Computed values

Cd<sub>6</sub>Se<sub>5</sub>Te in Pmm2, neutral oxygen interstitial, supercell of 24 atoms; DFT (r2SCAN); calculated largest gap near E<sub>F</sub>: 0.797 eV; calculated ε(lowest unoccupied) − ε(highest occupied): 0.797 eV
Li<sub>2</sub>HfF<sub>6</sub> (lithium hexafluorohafnate) in P-31m, neutral missing fluorine atom, supercell of 27 atoms; DD-PBE0; calculated largest gap near E<sub>F</sub>: 7.402 eV; calculated ε(lowest unoccupied) − ε(highest occupied): 4.204 eV; net μ<sub>spin</sub> per cell: 1 μB; largest local magnetic moment (spin contribution): 0.373 μB
CaMoO4 in C2/c, Re substituting for Mo, 1 in 4; HISS; calculated largest gap near E<sub>F</sub>: 2.957 eV; calculated ε(lowest unoccupied) − ε(highest occupied): 2.846 eV; net μ<sub>spin</sub> per cell: 1 μB; largest local magnetic moment (spin contribution): 0.448 μB [observed: undoped CaMoO4 (tetragonal scheelite, I41/a): band gap 4.5 eV (single crystal, optical absorption)]
Al<sub>8</sub>N<sub>7</sub>P in Cm; mBJ; calculated largest gap near E<sub>F</sub>: 1.443 eV; calculated ε(lowest unoccupied) − ε(highest occupied): 1.443 eV
KIBr<sub>6</sub> in C2/m, neutral bromine-on-iodine antisite, supercell of 40 atoms; hybrid DFT (HSE06) (remark: doubtful: the k-points may have missed a band edge, or a crossing of bands); calculated largest gap near E<sub>F</sub>: 2.442 eV; calculated ε(lowest unoccupied) − ε(highest occupied): 2.442 eV
4H-tin disulfide in P6<sub>3</sub>mc, arsenic replacing tin, 1 out of 8; MGGAC (remark: doubtful); calculated largest gap near E<sub>F</sub>: 0.803 eV [observed: undoped SnS2 (4-layer polytype, P63mc): band gap 2.22 eV (optical absorption)]
SrBi<sub>2</sub>ZrO<sub>6</sub> in R3, tin replacing bismuth (site 2 of 2), 1 out of 8; hybrid DFT (HSE06); calculated largest gap near E<sub>F</sub>: 1.930 eV; calculated ε(lowest unoccupied) − ε(highest occupied): 1.402 eV; net μ<sub>spin</sub> per cell: 1 μB; largest local magnetic moment (spin contribution): 0.180 μB
spinel zinc gallate in Fd-3m, scandium replacing zinc, 1 out of 8; rVV10; calculated largest gap near E<sub>F</sub>: 2.437 eV; calculated ε(lowest unoccupied) − ε(highest occupied): 0.000 eV
LiNbO3-type zinc metagermanate; DFT-PBEsol; calculated largest gap near E<sub>F</sub>: 1.637 eV; calculated ε(lowest unoccupied) − ε(highest occupied): 1.637 eV
hexagonal YGaO<sub>3</sub> in P6<sub>3</sub>cm, sulfur replacing oxygen (site 3 of 4), 1 out of 18; DFT-PBEsol; calculated largest gap near E<sub>F</sub>: 2.539 eV; calculated ε(lowest unoccupied) − ε(highest occupied): 2.539 eV
NbO<sub>2</sub>I, two-dimensional structure; hybrid DFT (HSE06); calculated largest gap near E<sub>F</sub>: 2.020 eV; calculated ε(lowest unoccupied) − ε(highest occupied): 2.020 eV
AgCNS in Pnnm, selenium replacing sulfur, 12.5% Se doping; DFT-PBEsol; calculated largest gap near E<sub>F</sub>: 2.073 eV; calculated ε(lowest unoccupied) − ε(highest occupied): 2.073 eV [observed: AgCNS (C2/c): band gap 3.4 eV (powder, nanostructure, diffuse reflectance)]
KNbO<sub>3</sub> (potassium niobate) in Amm2, germanium replacing niobium, 1 out of 8; hybrid DFT (HSE06) (remark: doubtful: the run may have ended in a false, metastable or unconverged electronic or spin state); calculated largest gap near E<sub>F</sub>: 2.958 eV; calculated ε(lowest unoccupied) − ε(highest occupied): 0.000 eV
ordered Cd<sub>0.25</sub>Hg<sub>0.25</sub>Zn<sub>0.5</sub>Te in Pm, iodine replacing tellurium (next to 2 Cd, 1 Hg and 1 Zn), 1 out of 16; DFT (r2SCAN); calculated largest gap near E<sub>F</sub>: 0.780 eV; calculated ε(lowest unoccupied) − ε(highest occupied): 0.000 eV
SrSnP<sub>2</sub>O<sub>8</sub> in C2/m; hybrid DFT (HSE06); calculated largest gap near E<sub>F</sub>: 5.763 eV; calculated ε(lowest unoccupied) − ε(highest occupied): 5.763 eV [observed: SrSnP2O8 (phase not stated): optical gap 3.76 eV (UV absorption edge, UV-Vis absorption)]
CsMnCl<sub>3</sub> (cesium manganese chloride) in Pm-3m, neutral hydrogen interstitial, supercell of 30 atoms; DFT (LDA); calculated largest gap near E<sub>F</sub>: 1.036 eV; calculated ε(lowest unoccupied) − ε(highest occupied): 1.036 eV
InGa<sub>2</sub>Al<sub>4</sub>P<sub>7</sub> in Imm2, neutral missing phosphorus atom (site 3 of 7), supercell of 28 atoms; hybrid DFT (HSE06); calculated largest gap near E<sub>F</sub>: 1.117 eV; calculated ε(lowest unoccupied) − ε(highest occupied): 0.000 eV
SrPb2F6 in Immm, neutral F vacancy (10-fold site), 36-atom cell; hybrid DFT (HSE06); calculated largest gap near E<sub>F</sub>: 3.784 eV; calculated ε(lowest unoccupied) − ε(highest occupied): 1.258 eV; net μ<sub>spin</sub> per cell: 1 μB; largest local magnetic moment (spin contribution): 0.097 μB
CsLi<sub>2</sub>BaBr<sub>5</sub> in P4/mmm, sulfur replacing bromine (6-fold site), 1 out of 20; hybrid DFT (HSE06) (remark: doubtful: the run may have ended in a false, metastable or unconverged electronic or spin state); calculated largest gap near E<sub>F</sub>: 3.950 eV; calculated ε(lowest unoccupied) − ε(highest occupied): 0.000 eV
NiCl<sub>2</sub> (nickel chloride) in P6<sub>3</sub>mc, selenium replacing chlorine (site 2 of 2), 1 out of 16; hybrid DFT (HSE06); calculated largest gap near E<sub>F</sub>: 1.903 eV; calculated ε(lowest unoccupied) − ε(highest occupied): 0.000 eV; net μ<sub>spin</sub> per cell: 15 μB; largest local magnetic moment (spin contribution): 1.637 μB [observed: undoped NiCl2 (R-3m): band gap 4.7 eV (single crystal, 100 K, photoconductivity)]
ScCuHfSe<sub>4</sub> in Imma, cobalt replacing copper, 1 out of 4; hybrid DFT (HSE06) (remark: doubtful: the moment doesn't fit the electron count, so bands are partly filled on this k-mesh); calculated largest gap near E<sub>F</sub>: 0.452 eV; calculated ε(lowest unoccupied) − ε(highest occupied): 0.000 eV; net μ<sub>spin</sub> per cell: 2.5 μB; largest local magnetic moment (spin contribution): 2.549 μB
Sr<sub>2</sub>CaO<sub>3</sub> in P-3m1; DFT-PBEsol; calculated largest gap near E<sub>F</sub>: 3.234 eV; calculated ε(lowest unoccupied) − ε(highest occupied): 3.234 eV
alpha-magnesium nitride, germanium replacing nitrogen (site 2 of 2), 1 out of 16; hybrid DFT (HSE06) (remark: doubtful); calculated largest gap near E<sub>F</sub>: 0.899 eV [observed: undoped Mg3N2 (anti-bixbyite, Ia-3): band gap 2.8 eV]
Zn<sub>6</sub>S<sub>2</sub>Se<sub>3</sub>Te in Cm, neutral missing sulfur atom (site 1 of 2), supercell of 36 atoms; hybrid DFT (HSE06); calculated largest gap near E<sub>F</sub>: 2.191 eV; calculated ε(lowest unoccupied) − ε(highest occupied): 2.191 eV